MACE-MPA-0 (machine-learned potential) run on BrClNa₂ [P4/mmm, no. 123] finished: G_H = 13.00 GPa, Young's modulus E in the Hill approximation = 32.30 GPa, energy relative to the composition-weighted average of NaCl and NaBr in their Fm3̄m forms = 9.292 meV per atom, ν_VRH = 0.242, longitudinal sound velocity v_l (polycrystalline) = 3.823 km s⁻¹, shear sound speed (polycrystalline) = 2.230 km s⁻¹
MEAM (force field) run on CoCu [P63/mmc] finished: G_H = 62.59 GPa, Young's modulus E in the Hill approximation = 169.8 GPa, elastic tensor component C11 = 296.1 GPa, elastic tensor component C12 = 152.8 GPa, elastic tensor component C13 = 147.9 GPa, elastic tensor component C33 = 286.2 GPa
SevenNet-0 (machine-learned potential) run on cadmium magnesium zinc selenide (CdMgZn₄Se₆) [P3m1, no. 156] finished: G_H = 17.73 GPa, Young's modulus E in the Hill approximation = 47.70 GPa, elastic tensor component C11 = 74.87 GPa, elastic tensor component C12 = 41.39 GPa, elastic tensor component C13 = 34.24 GPa, elastic tensor component C33 = 92.89 GPa
MACE-MPA-0 (machine-learned potential) run on Cd4Se3S [P-43m] finished: G_H = 13.13 GPa, Young's modulus E in the Hill approximation = 35.63 GPa, energy relative to the composition-weighted average of CdSe and CdS in their F4̄3m forms = 3.127 meV per atom, ν_VRH = 0.356, longitudinal sound velocity v_l (polycrystalline) = 3.396 km s⁻¹, shear sound speed (polycrystalline) = 1.604 km s⁻¹
SevenNet-l3i5 (machine-learned potential) run on RuCuAl₄ intermetallic [R3̄m, no. 166] finished: G_H = 22.29 GPa, Young's modulus E in the Hill approximation = 61.93 GPa, elastic tensor component C11 = 121.6 GPa, elastic tensor component C12 = 76.02 GPa, elastic tensor component C13 = 74.83 GPa, elastic tensor component C33 = 145.3 GPa
GGA-PBEsol run on In2SeS [Pmn21] finished: G_H = 19.86 GPa, Young's modulus E in the Hill approximation = 49.54 GPa, ν_VRH = 0.247, longitudinal sound velocity v_l (polycrystalline) = 3.193 km s⁻¹, shear sound speed (polycrystalline) = 1.850 km s⁻¹
MACE-MPA-0 (machine-learned potential) run on PtPdRu2Ni2Si3 [Amm2] finished: G_H = 73.48 GPa, Young's modulus E in the Hill approximation = 196.7 GPa, frequency of the highest optical mode at Γ in the computed cell = 366.0 1/cm, energy relative to the composition-weighted average of PtPd₃Ni₂Si₃ and PtRu₃Ni₂Si₃ in their Amm2 forms = 8.308 meV per atom, ν_VRH = 0.338, longitudinal sound velocity v_l (polycrystalline) = 5.462 km s⁻¹
SevenNet-l3i5+D3(BJ) (machine-learned potential) run on GeHfO₈SiZr [I4̄m2, no. 119] finished: G_H = 88.56 GPa, Young's modulus E in the Hill approximation = 233.2 GPa, elastic tensor component C11 = 377.9 GPa, elastic tensor component C12 = 74.70 GPa, elastic tensor component C13 = 144.6 GPa, elastic tensor component C33 = 446.9 GPa
PET-OMAD-S+D3(BJ) (machine-learned potential) run on HfS₂Se₂Sn [Pm, no. 6] finished: G_H = 24.75 GPa, Young's modulus E in the Hill approximation = 62.24 GPa, ν_VRH = 0.257
MACE-MPA-0 (machine-learned potential) run on tantalum niobium phosphide (TaNbP₂) [P6̄m2, no. 187] finished: G_H = 109.7 GPa, Young's modulus E in the Hill approximation = 275.2 GPa, elastic tensor component C11 = 282.4 GPa, elastic tensor component C12 = 115.8 GPa, elastic tensor component C13 = 127.0 GPa, elastic tensor component C33 = 397.6 GPa
GGA-PBEsol run on zirconium nitride (Zr₃N₄) [I4̄3d, no. 220] finished: G_H = 16.64 GPa, Young's modulus E in the Hill approximation = 47.59 GPa, elastic tensor component C11 = 118.0 GPa, elastic tensor component C12 = 110.8 GPa, elastic tensor component C44 = 39.90 GPa, ν_VRH = 0.430 [experiment: Zr3N4 (Pnma): Young's modulus = 171.5 GPa (film, mean of five paired hardness and modulus readings)]
PET-OMAD-S (machine-learned potential) run on C₄MoSi₃ [P3m1, no. 156] finished: G_H = 113.7 GPa, Young's modulus E in the Hill approximation = 289.6 GPa, elastic tensor component C11 = 383.2 GPa, elastic tensor component C12 = 127.4 GPa, elastic tensor component C13 = 107.7 GPa, elastic tensor component C33 = 472.6 GPa
GGA-PBEsol run on InVC2 [R3m] finished: G_H = 46.75 GPa, Young's modulus E in the Hill approximation = 126.9 GPa, elastic tensor component C11 = 231.8 GPa, elastic tensor component C12 = 129.2 GPa
GGA-PBE run on zinc cadmium selenide (Zn₃CdSe₄) [P4̄3m, no. 215] finished: G_H = 22.30 GPa, Young's modulus E in the Hill approximation = 58.66 GPa, elastic tensor component C11 = 71.60 GPa, elastic tensor component C12 = 43.69 GPa, elastic tensor component C44 = 30.53 GPa, ν_VRH = 0.316
rigid-ion Morse (force field) run on BaSrZrSnO6 [I-4] (remark: doubtful) finished: G_H = 94.15 GPa, Young's modulus E in the Hill approximation = 235.8 GPa, frequency of the highest optical mode at Γ in the computed cell = 902.9 1/cm, energy relative to the composition-weighted average of Sr₂ZrSnO₆ and Ba₂ZrSnO₆ in their I4/m forms = 6.531 meV per atom, ν_VRH = 0.252, longitudinal sound velocity v_l (polycrystalline) = 6.755 km s⁻¹
MACE-MPA-0 (machine-learned potential) run on scandium vanadium thallium carbide (Sc₃V₃Tl₂C₂) [P4̄m2, no. 115] finished: G_H = 61.32 GPa, Young's modulus E in the Hill approximation = 154.1 GPa, elastic tensor component C11 = 194.8 GPa, elastic tensor component C12 = 63.56 GPa, elastic tensor component C13 = 62.37 GPa, elastic tensor component C33 = 184.6 GPa